Simulation summary

- high quartz (SiO2): TPSS conduction-band effective mass 0.51 m_e [lab value: SiO2 (amorphous): electron mass 0.5 m_e (film, tunnelling effective mass, thermally grown thin oxide, Fowler-Nordheim tunnelling)]
- GaSb (space group I-4m2), P = 1 GPa: GGA-PBEsol D(E) averaged from about 0.2 eV below to about 0.2 eV above EF 0.375 states/eV per atom, Fermi-surface average of vF 12.41 10⁵ m/s
- RuFe3Si4 (space group R3), -1% equibiaxial strain in (0001): mBJ (remark: doubtful: the k-points may have missed a band edge, or a crossing of bands) theoretical bandgap energy 0.25 eV
- InGa3Al2Sb6 (space group Cm), -0.8% [010] uniaxial strain: HSE06@PBE theoretical minimum direct band gap 0.831 eV
- WO3 (space group Pm-3m), -1.2% [111] uniaxial strain: MACE-MPA-0 (machine-learned potential) mean atomic volume 14.3 Å³/atom [lab value: unstrained WO3 (P21/c): volume 13.24 Å³/atom (diffraction)]
- ScInN2 (space group P4/mmm): LDA E_f -1.14 eV per atom
- MnTiO3-II, (0001) plane strained biaxially by +3%, remaining dimensions unchanged: mBJ maximum local spin moment 4.491 Bohr magnetons [lab value: unstrained MnTiO3 (R3c): ordered moment 3.9 μB (for Mn, at 2 K, by neutron diffraction)]
- RbMgScN2 (space group P-4m2): r²SCAN conduction-band effective mass 0.41 m_e
- ordered Na0.75Li0.25Cl (space group P-43m): GGA-PBEsol conduction-band effective mass 0.48 m_e
- Fe3Rh2Co3Ga2 (space group P4mm): LDA D(E) averaged from about 0.2 eV below to about 0.2 eV above EF 0.654 states/eV per atom, degree of spin polarisation around EF -46.15 %, maximum local spin moment 2.866 Bohr magnetons
- KAg2PS4 (space group I-42m), P = 6 GPa: LDA (VWN) theoretical bandgap energy 0.83 eV [lab value: KAg2PS4 (I-42m) at ambient pressure: optical gap 2.92 eV (at an unstated temperature, from a Tauc plot)]
- GaAl2Sb3 (space group I-4m2): r²SCAN lattice parameter a 4.367 Å, lattice constant c 18.47 Å, crystal density 4.611 g cm⁻³, mean nearest-neighbour distance 2.670 Å
- ordered In0.75Ga0.25Te0.5Se0.5 (space group P3m1), -0.5% [1-100] uniaxial strain: PBE+D3(BJ) E(ε) − E(0) 0.172 meV atom⁻¹, longitudinal stress in uniaxial tension (+) or compression (−) -0.277 GPa
- MnP-type FeP (space group Pnma), +4.5% biaxial strain in the (001) plane: GGA-PBEsol magnetic moment per atom 0.00 μB/atom
- B11 TiAg (space group P4/nmm): GGA-PBEsol D(E) averaged from about 0.2 eV below to about 0.2 eV above EF 0.465 states/eV per atom, Fermi-surface average of vF 3.932 10⁵ m/s
- RbSbF6 (space group R-3), +1.2% biaxial strain in the (10-10) plane: GGA-PBEsol E(ε) − E(0) -0.199 meV atom⁻¹, mean in-plane stress (negative in compression) 0.343 GPa
- orthorhombic SiS2: rVV10 (remark: without LO-TO splitting) maximum zone-center phonon frequency (no LO-TO splitting) 589 cm-1 [lab value: highest zone-centre phonon 630 cm⁻¹ (bulk chain structure of edge-sharing tetrahedra, Raman)]
- NbVS5 (space group Pmn21): r²SCAN (remark: doubtful: it relaxed to a cell whose proportions differ from the given one's by over 8%) E_f -0.74 eV per atom
- ordered Ga0.8Al0.2P0.2As0.8 (space group R3m), +2% equibiaxial strain in (0001): GGA-PBEsol lattice parameter a 4.054 Å, lattice constant c 48.24 Å, crystal density 4.620 g cm⁻³, mean nearest-neighbour distance 2.436 Å, shortest center-to-vertex distance in the P coordination polyhedron 2.361 Å, longest P bond length in the first coordination shell 2.444 Å
- ScBiO3 (space group R32): LDA theoretical bandgap energy 2.09 eV
- Pd2Co3 (space group R-3m): GGA-PBEsol magnetic moment per atom 1.21 μB/atom
- HfZr3O8 (space group P-4m2), +0.8% biaxial strain in the (001) plane: PW91 mean atomic volume 11.7 Å³/atom
- NbW2MoSe8 (space group Pmm2), +1.5% [001] uniaxial strain: PBE+D3(BJ) mean atomic volume 20.3 Å³/atom
- EuNb6Cd2Sn4 (space group P6/mmm): PBE+U mean atomic volume 22.1 Å³/atom
- ZrVCSn (space group Pmm2): GGA-PBE crystal density 5.962 g cm⁻³, mean nearest-neighbour distance 2.229 Å, lattice parameter a 3.093 Å, cell parameter along the b axis 3.199 Å, lattice constant c 7.681 Å, average nearest-neighbor distance at the 2-coordinate Zr site 2.880 Å
- ordered GaHf0.5Zr0.5P2F (space group Imm2), P = 6 GPa: GGA-PBEsol lattice parameter a 3.778 Å, cell parameter along the b axis 14.79 Å, lattice constant c 6.304 Å, crystal density 5.383 g cm⁻³, mean nearest-neighbour distance 2.261 Å, shortest center-to-vertex distance in the F coordination polyhedron 2.093 Å
- ZrS2, 2D sheet, +2% in-plane biaxial strain: PBE0@PBE theoretical bandgap energy 3.03 eV
- BaTeF6 (space group Fdd2), uniaxial ε_[010] = +2%, ε⊥ = 0: GLLB-SC theoretical minimum direct band gap 8.315 eV
- W2MoN3 (space group P-6m2): GGA-PBE (remark: doubtful: it includes the strain energy of another functional's geometry) E_f -0.17 eV per atom
- Ta2PdS6, 2D sheet, +3.2% in-plane biaxial strain: GGA-PBE (remark: doubtful: the gap is so narrow that the bands may be crossed or inverted) theoretical minimum direct band gap 0.426 eV
- Au4PbSnP4 (space group Amm2), -2.25% equibiaxial strain in (001): revPBE (remark: doubtful) total density of states (TDOS) at EF 0.332 states/eV per atom
- cubic LaAlO3, (001) plane strained biaxially by +2.25%, remaining dimensions unchanged: HSE theoretical minimum direct band gap 4.821 eV [lab value: unstrained LaAlO3 (R-3c): band gap 5.6 eV (single crystal, optical measurement)]